Simulation summary

1. moissanite-6H (silicon carbide): GFN1-xTB (tight binding) volume 11.3 Å³ per atom [measured: volume 10.36 Å³/atom (6-layer polytype, diffraction)]